First-principles data

Task: estimate the DFT-PBEsol result for Co₂RhAl₃ in P3̄m1, No. 164.
Answer: bulk modulus 199 GPa

Q: What does DFT-PBEsol give for wurtzite cadmium selenide (under biaxial strain of -1% in the (0001) plane)?
A: The lowest optical phonon at the zone centre (negative if imaginary) is 31.78 cm⁻¹, the mean lattice thermal conductivity at 300 K is 6.836 W/(m K), the lattice thermal conductivity across the c axis at 300 K is 6.334 W/(m K), the lattice thermal conductivity along the c axis at 300 K is 7.838 W/(m K) and the mean lattice thermal conductivity at 300 K with a single isotope of each element is 7.021 W/(m K).
When CdSe (hexagonal, P63mc) is measured, the thermal conductivity is 6.9 W/(m K) (single crystal, along c, undoped). When unstrained CdSe (P63mc) is measured, the thermal conductivity is 9 W/(m K) (300 K, approximate). When unstrained CdSe (hexagonal, point group 6mm, P63mc) is measured, the thermal conductivity is 6.2 W/(m K) (single crystal, in the basal plane, 293 K).

Q: What does DFT-PBEsol give for B2 cobalt aluminide?
A: The lattice constant a is 2.823 Å, the density is 6.343 g/cm³, the mean distance to the nearest neighbour is 2.445 Å and the mean distance from Co to its 8 nearest neighbours is 2.445 Å.
As measured, CoAl (Pm-3m) has a = 2.86 Å and a density of 6.04 g/cm³.

Task: estimate the DFT (LDA) result for antifluorite dipotassium oxide.
Answer: lowest optical phonon at the zone centre (negative if imaginary) 170.3 cm⁻¹

Task: estimate the PET-OMat-S (machine-learned potential) result for YAg₂B₂C in I4/mmm, No. 139.
Answer: volume 13.8 Å³ per atom

Task: estimate the PET-OMAD-S (machine-learned potential) result for cubic perovskite cesium cadmium fluoride.
Answer: longitudinal speed of sound in a polycrystal 4.122 km/s, transverse speed of sound in a polycrystal 2.137 km/s and elastic Debye temperature 272.8 K
Experimentally, it has a longitudinal speed of sound of 4.226 km/s (cubic perovskite, 298 K, Hill average of single-crystal elastic constants, ultrasonic pulse) and a Debye temperature of 284.2 K (perovskite (cubic), 298 K, from elastic constants, from room-temperature elastic constants, Hill average).

Q: What does DFT-r2SCAN give for VWCP in R3m, No. 160?
A: The volume is 12.1 Å³ per atom.

Task: estimate the DFT-r2SCAN result for NbAlN₂ in P3m1, No. 156.
Answer: formation energy -1.03 eV per atom

Q: What does DFT-PBEsol give for antifluorite Li2Se in Fm-3m (at 2 GPa)?
A: The volume is 16.9 Å³ per atom.
In experiments on Li2Se (Fm-3m) at ambient pressure, the volume is 18.05 Å³/atom (diffraction).

Task: estimate the DFT-PBE result for LiPN₂ in I4̄2d, No. 122.
Answer: formation energy -0.76 eV per atom

Task: estimate the DFT-PBEsol result for Ti₂CS MAX phase.
Answer: resistivity from phonons at 300 K (in the basal plane) 13.89 μΩ cm, resistivity from phonons at 300 K (along c) 17.07 μΩ cm, electron-phonon coupling constant λ 0.112 and electrons' mean free path at 300 K 20.59 nm
In experiments on Ti2CS (P63/mmc), the resistivity is 52 μΩ cm (MAX phase, 300 K, residual resistivity ratio 2.3) and the resistivity is 52 μΩ cm (211 MAX phase, 300 K).

Task: estimate the PBE0@PBE result for rock-salt CaSe in Fm-3m (at 6 GPa).
Answer: theoretical band gap 3.47 eV
As measured, CaSe (Fm-3m) at ambient pressure has a band gap of 3.85 eV.

Q: What does DFT-PBEsol give for YSeH in P6̄m2, No. 187?
A: The volume is 16.0 Å³ per atom.

Task: estimate the DFT-PBEsol result for fcc palladium (+2.25% shear deformation between [110] and [001]).
Answer: resistivity at 300 K 8.2 μΩ cm
Experiment gives unstrained Pd (Fm-3m) a resistivity of 10.8 μΩ cm (293 K).

Task: estimate the DFT (LDA) result for boron nitride in F4̄3m, No. 216 (under biaxial strain of +2% in the (111) plane).
Answer: theoretical smallest direct gap 8.401 eV
Experiment gives BN (hexagonal (h-BN), P63/mmc) a smallest direct gap of 6.45 eV (film, doped, 300 K, photocurrent excitation spectroscopy).

Task: estimate the DFT-r2SCAN result for CuAl in Pmmn, No. 59 (keeping the AgAl lattice).
Answer: density of states within about 0.2 eV of the Fermi level 0.313 states/eV per atom, mean Fermi velocity 8.215 10⁵ m/s, Drude plasma energy (mean over directions) 7.001 eV and resistivity times mean free path, ρλ (mean over directions) 10.83 10⁻¹⁶ Ω m²